* rutile stannic oxide: hybrid DFT (HSE06) (remark: doubtful: two programs disagree under PBEsol) calculated band gap 2.90 eV; vs experiment: band gap 3.59 eV
* LiSePS (Pm): DFT (LDA) calculated band gap 0.00 eV
* Hg₂Cd₂Mg₂S₄TeSe (No. 8), 2 + 2 superlattice: B1WC calculated band gap 1.61 eV
* In2Se (R-3m): hybrid DFT (HSE06) calculated band gap 0.00 eV
* BiRh₂SbS₂ (No. 4), 2 + 2 superlattice: hybrid DFT (HSE06) calculated band gap 1.14 eV
* ScLuH₂Br₄ (No. 164), 2 + 2 superlattice: HSE06+D3(BJ) calculated band gap 3.69 eV
* Ag2AlGaS4 (P3m1), 3 + 3 superlattice: DFT (r2SCAN) calculated band gap 1.17 eV
* intermetallic MnCu₅ (No. 38): HISS (remark: not the ground state) calculated band gap 0.00 eV
* intermetallic SrCaPd₂Ga (No. 5), 1 + 1 superlattice: r2SCAN+D3(BJ) calculated band gap 0.00 eV
* MoSi2-type AlAu₂: hybrid DFT (HSE06) calculated band gap 0.00 eV; vs experiment: AlAu2 (phase not stated): band gap 0 eV (metallic, no gap)
* intermetallic Ti₆HfAl (No. 164), 2 + 2 superlattice: hybrid DFT (HSE06) calculated band gap 0.00 eV
* Ti6AlSn (P-6m2), 1 + 1 superlattice: hybrid DFT (HSE06) calculated band gap 0.00 eV
* L12 Ir₃Ti: DFT (r2SCAN) calculated band gap 0.00 eV
* A15 Mo3Ge (Pm-3n): DFT (PBEsol) calculated band gap 0.00 eV; vs experiment: band gap 0 eV (A15, a metal, no gap)
* Li2LaYCu4P4 (P-3m1), 1 + 1 superlattice: HSEsol calculated band gap 0.00 eV
* ordered ZrTe₀.₂₅S₀.₂₅Se₁.₅ (No. 6): rev-vdW-DF2 calculated band gap 0.00 eV
* wolframite-type indium orthovanadate: mBJ calculated band gap 2.45 eV
* intermetallic CaMgLa₂Ga₈ (No. 115), 1 + 1 superlattice: DFT (PBEsol) calculated band gap 0.00 eV
* intermetallic Ta₂Nb₂FePt (No. 65), 2 + 2 superlattice: HISS+SOC calculated band gap 0.00 eV
* Hf2SiGeO8 (I-4m2), 1 + 1 superlattice: SCAN calculated band gap 5.71 eV
* In8TeSeS2 (Pmm2), 2 + 2 superlattice: hybrid DFT (HSE06) calculated band gap 0.00 eV
* ordered PdPbSe₀.₅S₀.₅ (No. 7), 2 + 2 superlattice: DFT (PBEsol) calculated band gap 0.00 eV
* intermetallic VMoNi₄ (No. 47), 1 + 1 superlattice: hybrid DFT (HSE06) calculated band gap 0.00 eV
* intermetallic Ti₆AgAu (No. 200), 1 + 1 superlattice: WC calculated band gap 0.00 eV
* intermetallic MoCo₄Pt (No. 216): DFT (r2SCAN) (remark: doubtful) calculated band gap 0.00 eV
* cerium iridium platinum silicide Ce₂IrPtSi₂ (No. 44), 1 + 1 superlattice: hybrid DFT (HSE06) calculated band gap 0.00 eV
* Cu2InGaO4 (R-3m), 2 + 2 superlattice: RS-DDH calculated band gap 2.14 eV
* GaNi₄FeMnSi (No. 99), 2 + 2 superlattice: hybrid DFT (HSE06) calculated band gap 0.00 eV
* CaWO4 (I41/a): DFT (LDA) calculated band gap 3.84 eV
* ordered Sr₀.₅Ca₀.₅TiO₃ (No. 123), 1 + 1 superlattice: LDA (VWN) calculated band gap 1.80 eV
* ordered Sc₃Si₀.₅Ge₀.₅S₂ (No. 59), 2 + 2 superlattice: TM calculated band gap 0.00 eV
* AgCuTh₂AsPO₂ (No. 25), 1 + 1 superlattice: TPSS calculated band gap 0.00 eV